CaSnS2 (space group R-3m) was studied in SevenNet-0 (machine-learned potential), where its elastic constant C44 equals 31.84 GPa.

Within PBE, Cs2SnICl5 (space group I4mm, No. 107) (+3% (100) biaxial strain, out-of-plane dimension fixed) is found to have a hole mass (harmonic mean over directions) of 1.442 m_e, an energy relative to the unstrained cell of 2.670 meV/atom and a mean in-plane stress, positive in tension of 0.442 GPa.

alpha-Ti (+1.5% [0001] uniaxial strain) was studied in LDA, where its volume equals 16 Å³ per atom. Experimentally, unstrained Ti (P63/mmc) has a volume of 17.66 Å³/atom (diffraction).

FeCoNi2 (space group P-3m1, No. 164) was studied in r2SCAN, where its density of states within about 0.2 eV of the Fermi level equals 0.910 states/eV per atom, its mean Fermi velocity equals 3.325 10⁵ m/s, its spin polarisation near the Fermi level equals -70.55 % and its largest spin moment on one atom equals 2.853 μB.

Within PBE, Li2AgNbO4 (space group P-6m2, No. 187) is found to have a density of states within about 0.2 eV of the Fermi level of 0.187 states/eV per atom.

FeTaN2 (space group P-6m2, No. 187) was studied in PBE, where its density equals 10.69 g/cm³, its mean distance to the nearest neighbour equals 2.172 Å, its lattice constant a equals 2.944 Å, its lattice constant c equals 5.480 Å and its mean distance from the Fe site to its 6 nearest neighbours equals 2.205 Å.

Within PET-OMat-S (machine-learned potential), AlB3N4 (space group P-6m2, No. 187) (remark: doubtful: it includes the strain energy of another functional's geometry) is found to have a formation energy of -0.6 eV per atom.

Ga3AlAs4 (space group I-42m) (+1.5% biaxial strain in the (100) plane) was studied in r2SCAN, where its energy relative to the unstrained cell equals 3.625 meV/atom and its mean in-plane stress, positive in tension equals 1.727 GPa.